{"compound": "Mo2 N5 W3", "space_group": "Cm", "method": "PET-OMAD-S (machine-learned potential)", "bulk modulus B [GPa]": 346}
{"compound": "Al1 Ir1 Y1", "space_group": "Imma", "method": "GGA-PBEsol", "bulk modulus B [GPa]": 144}
{"compound": "Ba2BiSbO4Cl2", "space_group": "Amm2", "method": "MACE-MPA-0 (machine-learned potential)", "bulk modulus B [GPa]": 35}
{"compound": "In", "space_group": "Im-3m", "method": "GGA-PBE", "bulk modulus B [GPa]": 34, "experiment": "In (I4/mmm): bulk modulus 41 GPa (298 K)"}
{"compound": "Co1 Cu2", "space_group": "Fm-3m", "method": "MEAM (force field)", "bulk modulus B [GPa]": 104}
{"compound": "C2 Ge1 Si4 Sn1", "space_group": "Pm", "method": "PET-MAD-S 1.6 (machine-learned potential)", "bulk modulus B [GPa]": 109}
{"compound": "Ir3 O8 Ru1", "space_group": "Cmmm", "method": "MACE-MPA-0 (machine-learned potential)", "bulk modulus B [GPa]": 256}
{"compound": "O4 Si1 Sn1", "space_group": "C2221", "method": "GGA-PBEsol", "bulk modulus B [GPa]": 10}
{"compound": "In3GaSe4", "space_group": "P1", "method": "PET-MAD-S 1.6+D3(BJ) (machine-learned potential)", "remark": "doubtful: it relaxed to a cell whose proportions differ from the given one's by over 8%", "bulk modulus B [GPa]": 29}
{"compound": "Ag1 Al5 Cu4", "space_group": "Cm", "method": "PET-OMat-S (machine-learned potential)", "bulk modulus B [GPa]": 102}
{"compound": "Co1 Ge1 Ir1 Si1", "space_group": "P21", "method": "GGA-PBEsol", "bulk modulus B [GPa]": 226}
{"compound": "C2 Ge1 Si5", "space_group": "P-42m", "method": "PET-OMAD-S (machine-learned potential)", "bulk modulus B [GPa]": 127}
{"compound": "TaNbC", "space_group": "P3m1", "method": "GGA-PBEsol", "bulk modulus B [GPa]": 254}
{"compound": "As3 Ca2 Rb5", "space_group": "I4/mmm", "method": "GGA-PBE", "bulk modulus B [GPa]": 18}
{"compound": "Si3Ge2Sn", "space_group": "P3m1", "method": "PET-OMAD-S (machine-learned potential)", "bulk modulus B [GPa]": 68}
{"compound": "Li3 Na1 O12 Ta4", "space_group": "R32", "method": "SevenNet-0 (machine-learned potential)", "bulk modulus B [GPa]": 128}
{"compound": "LiNbO3-type magnesium titanate", "method": "GGA-PBEsol", "bulk modulus B [GPa]": 173, "experiment": "MgTiO3 (R-3): bulk modulus 161 GPa (single crystal, high-pressure single-crystal X-ray diffraction)"}
{"compound": "Mo1 O12 Re3", "space_group": "P4/mmm", "method": "MACE-MPA-0 (machine-learned potential)", "bulk modulus B [GPa]": 211}
{"compound": "Cd1 S2 Se2 Zn3", "space_group": "P3m1", "method": "PET-OMat-S+D3(BJ) (machine-learned potential)", "bulk modulus B [GPa]": 64}
{"compound": "In3Ga2P5", "space_group": "Imm2", "method": "GFN1-xTB (tight binding)", "bulk modulus B [GPa]": 71}
{"compound": "Sn9Si7", "space_group": "Cmm2", "method": "PET-OMAD-S (machine-learned potential)", "bulk modulus B [GPa]": 55}
{"compound": "Al1 Ru1 W1", "space_group": "P-62m", "method": "PET-OMat-S (machine-learned potential)", "bulk modulus B [GPa]": 205}
{"compound": "Ir1 Pt4", "space_group": "I4/m", "method": "MACE-MPA-0 (machine-learned potential)", "bulk modulus B [GPa]": 271}
{"compound": "Al3 Co1 Cu1", "space_group": "P3m1", "method": "GGA-PBEsol", "bulk modulus B [GPa]": 131}